Computed values

According to r²SCAN+rVV10, BaPbS₂ [#166] has an average volume per atom of 29 Å3/atom.
According to DFT (r2SCAN), TiNbAl2 [Amm2] has an average volume per atom of 17 Å3/atom.
According to r²SCAN+rVV10, RbAc₄Sb₃S₂ [#160] has an average volume per atom of 37 Å3/atom.
According to DFT (r2SCAN), Zr₃CN₂ [#164] has an average volume per atom of 12 Å3/atom.
According to r²SCAN+rVV10, Ac₂MgSiN₄ [#62] has an average volume per atom of 15 Å3/atom.
At the DFT (r2SCAN) level, BaCaPd₄Si₄ [#123] shows an average volume per atom of 20 Å3/atom.
At the DFT (r2SCAN) level, Ni₂₆Zn₈N₉ [#38] shows an average volume per atom of 10 Å3/atom.
At the r²SCAN+rVV10 level, Na₂GaAlTe₄ [#121] shows an average volume per atom of 29 Å3/atom.
According to DFT (r2SCAN), Sc₇Pd₄₀Sn₈Si [#139] has an average volume per atom of 17 Å3/atom.
According to DFT (r2SCAN), CdZn4Se5 [I-4] has an average volume per atom of 24 Å3/atom.
At the DFT (r2SCAN) level, Li2Mg3Al2Te2Se5 [P-3m1] shows an average volume per atom of 24 Å3/atom.
At the DFT (r2SCAN) level, silicon [#10] shows an average volume per atom of 21 Å3/atom. As measured, Si (Fd-3m) has a volume of 20.02 Å³/atom (298 K, diffraction).